Simulation summary

PbCdI3 (P-31m) | r2SCAN+rVV10 | net magnetic moment μ 0.00 Bohr magnetons per atom
tetragonal Ba2LiI5 (213) surface (I4/mcm) | r2SCAN+rVV10 | specific surface energy 0.26 J/m^2
orthorhombic YSrKF6 (Imm2) | r2SCAN meta-GGA | crystal density 3.92 g/cm³ | cohesive energy 5.41 eV/atom
hexagonal InNiGd (P-62m) | r2SCAN meta-GGA | net magnetic moment μ 2.49 Bohr magnetons per atom
cubic MgLuLa2 (Fm-3m) | a learned potential, which relaxed it where DFT didn't | average atomic volume at the MLIP-relaxed geometry 31.73 Å3/atom | E_form (relaxed and evaluated with an ML potential) 0.005 eV/atom | energy above the convex hull after relaxation with a machine-learned potential alone 73 meV per atom
CsAc2Ag5Sn (P-6m2), (0001) surface | r2SCAN meta-GGA | specific surface energy 0.29 J/m^2
tetragonal PCl5 (P4/n) | HSE06+D3 | formation energy per atom -0.75 eV/atom [observed: formation enthalpy -106 kcal/mol (relative to white phosphorus)]
SnSe–SnS mixed crystal with 30% SnS and Na impurities at a density of 10^19.83 cm⁻³ (growth conditions: 300 °C, anion share 1) | VASP (PBEsol with hybrid band edges) | common logarithm of the number of holes per cubic centimeter 19.83 | log10 of the compensating charge concentration in cm⁻³ 14.74 | log₁₀ solid solubility (cm⁻³) 19.51 | chemical potential excess over saturation 0.0884 eV
trigonal Pb2Zr2C (P-3m1) | r2SCAN meta-GGA (remark: the magnetic order is undecided) | maximum magnetic moment on an individual atom 0.04 μ_B | μ_0M_s 0.03 T | abs(P(E_F)) 39 %
monoclinic PtPdSi (C2/m) | GGA-PBEsol | cell volume per atom 15.2 Å3/atom
hexagonal Ni3TbB2 (P6/mmm) | r2SCAN meta-GGA | crystal density 8.93 g/cm³ | decomposition energy ΔE_d (compound minus competing phases) 76 meV per atom | electronic DOS g(E_F) 0.63 per eV per atom
rhombohedral La3AsS3 (R3c) | r2SCAN meta-GGA | net magnetic moment μ 0.00 Bohr magnetons per atom
+2% strained Pt(111) at 100 Pa and 250 °C | VASP (RPBE) | minimum exchange energy with the second layer 0.00 eV | activation energy of the reaction between O and H atoms 1.30 eV | log10 t_clean (t_clean in seconds) -0.21
Ni12Sn3Te2 (Cmmm) | r2SCAN meta-GGA | net magnetic moment μ 0.00 Bohr magnetons per atom
cubic PtYb (Pm-3m) | r2SCAN+rVV10 | cell volume per atom 20.0 Å3/atom [observed: PtYb (Pnma): volume 20.63 Å³/atom (diffraction)]
hexagonal AlCaSi (10-12) surface (P6_3/mmc) | r2SCAN meta-GGA | specific surface energy 0.77 J/m^2